DFT results

Crystal; Symmetry; System; Method; Remark; Result; measured
strontium lanthanum manganese oxide (SrLa2MnO6); C2, no. 5; -; r²SCAN+U; -; "maximum on-site magnetic moment 2.62 Bohr magnetons; magnetisation μ0M 0.00 T; energy gain of the FM state over the most stable alternative spin configuration -3 meV per magnetic atom"; -
rhodium titanium nitride (RhTi4N3); R-3m, no. 166; -; r2SCAN; -; volume per atom 10.9 Å³/atom; -
chromium thiochloride; I4_1/a, no. 88; -; r²SCAN+rVV10; -; bulk elastic modulus 44 GPa; -
copper niobium telluride (Cu3NbTe4); P3m1, no. 156; -; r²SCAN+rVV10; -; "crystallographic density Dx 6.77 g/cc; decomposition energy (negative if stable) 243 meV atom⁻¹; cohesive energy 3.73 eV atom⁻¹; electronic density of states at the Fermi level N(EF) 0.63 per eV per atom"; -
magnesium zinc sulfide (MgZn3S4); P-4m2, no. 115; -; r2SCAN; -; computed direct band gap 2.95 eV; Zn0.75Mg0.25S (alloy, P63mc): band gap = 3.95 eV (film, 300 K, optical transmission)
AgFe3S5; P21; -; r2SCAN; -; heat of formation -0.45 eV atom⁻¹; -
MnTiNbN2; P4/nmm; -; a learned potential, on a structure that the potential relaxed and DFT didn't; -; "volume of the MLFF-optimized structure without DFT optimization 10.47 Å³/atom; MLFF formation energy E_form of the MLFF-optimised structure without DFT re-optimisation -1.145 eV atom⁻¹; MLIP energy above competing phases (MLIP-relaxed structure, no DFT relaxation) 83 meV atom⁻¹"; -
cerium orthovanadate; C2/m, no. 12; transition: Curie; HSE06 fit to orders; -; Curie-Weiss temperature from HSE06 energy mapping 10 K; -
sodium manganese niobium oxide (Na2MnNb2O5); R3m, no. 160; -; r²SCAN+U; -; "shear modulus 73 GPa; modulus of elasticity 189 GPa"; -
calcium diiodide; P4_2/mnm, no. 136; -; r2SCAN; -; volume per atom 42.8 Å³/atom; -
MgAl2SiN4; Pmn21; -; HSE06; -; computed direct band gap 5.80 eV; -
rhombohedral Sb; R-3m; (01-12) surface; r²SCAN+D4; -; specific surface energy 0.41 J/m2; -
Fr2SbH; Cmcm; -; r²SCAN+rVV10; -; volume per atom 40.1 Å³/atom; -
cobalt tantalum oxide (CoTa2O7); I-4m2, no. 119; -; r2SCAN; -; heat of formation -2.36 eV atom⁻¹; -
Sr4CoFeGa2As2O6; P-4m2, no. 115; -; r2SCAN; -; "maximum on-site magnetic moment 3.01 Bohr magnetons; magnetisation μ0M 0.00 T; energy gain of the FM state over the most stable alternative spin configuration -151.6 meV per magnetic atom"; -
scandium vanadium oxide (Sc3VO6); R-3, no. 148; -; HSE06; -; computed electronic band gap 2.94 eV; -
MnVBO4; Pnma, no. 62; -; HSE06; -; "computed direct band gap 2.52 eV; crystallographic density Dx 4.54 g/cc; decomposition energy (negative if stable) 59 meV atom⁻¹"; -
nickel orthotitanate; Fd-3m, no. 227; -; r²SCAN+U; -; heat of formation -2.12 eV atom⁻¹; -
indium gallium titanium oxide (InGaTiO5); Pnma, no. 62; -; r2SCAN; -; "crystallographic density Dx 5.85 g/cc; cohesive energy 5.40 eV atom⁻¹"; -
europium silicide (Eu2Si); Pnma, no. 62; -; r2SCAN; -; magnetic moment per atom 4.67 Bohr magnetons per atom; -
intermetallic ScMnInBi3; P-3m1, no. 164; -; r²SCAN+rVV10; -; "crystallographic density Dx 8.20 g/cc; decomposition energy (negative if stable) 133 meV atom⁻¹; cohesive energy 3.18 eV atom⁻¹; electronic density of states at the Fermi level N(EF) 0.33 per eV per atom"; -
V3In2Sn5; C2/m; -; r2SCAN; -; computed electronic band gap 0.00 eV; -
titanium cobalt arsenide (TiCo2As); Fm-3m, no. 225; -; r2SCAN; the magnetic order is undecided; "maximum on-site magnetic moment 1.36 Bohr magnetons; magnetisation μ0M 0.65 T; absolute DOS spin polarization at EF 36 %"; -
Sr3MnO5; P4cc; -; r²SCAN+U; -; "crystallographic density Dx 4.78 g/cc; decomposition energy (negative if stable) 165 meV atom⁻¹"; -
potassium thallium bismuth fluoride (K2TlBi2F10); P2_1/c, no. 14; -; r2SCAN; -; bulk elastic modulus 34 GPa; -
Li7CdMn6S7Br7; P3, no. 143; -; r²SCAN+U+rVV10; -; "stabilisation energy of spiral magnetic order with respect to the lowest-energy collinear order 2.8 meV per magnetic atom; spin rotation per unit length along the spiral propagation direction 352 ° per nm; real-space periodicity of the spiral magnetic order 10 Å; departure from collinearity between the closest mutually rotated neighbouring moments in the spiral 89 deg"; -
hexagonal rubidium hexafluorogermanate; P6_3mc, no. 186; -; r2SCAN; -; magnetic moment per atom 0.00 Bohr magnetons per atom; -
Hf4VC3P2; P-3m1, no. 164; (10-14) surface plane; r2SCAN; -; work function φ 4.01 eV; -
copper magnesium chromium telluride (CuMgCrTe3); P6_3mc, no. 186; -; r²SCAN+rVV10; -; volume per atom 26.6 Å³/atom; -
Fe3N2S; Cc, no. 9; -; r2SCAN; -; "maximum on-site magnetic moment 3.22 Bohr magnetons; magnetisation μ0M 0.00 T"; -
CsFe12Si16O48; C2, no. 5; -; r²SCAN+U+rVV10; -; volume per atom 12.8 Å³/atom; -
tin molybdenum oxide (SnMo2O5); Cc, no. 9; -; r²SCAN+rVV10; -; "crystallographic density Dx 6.01 g/cc; decomposition energy (negative if stable) 165 meV atom⁻¹; cohesive energy 5.53 eV atom⁻¹; electronic density of states at the Fermi level N(EF) 0.08 per eV per atom"; -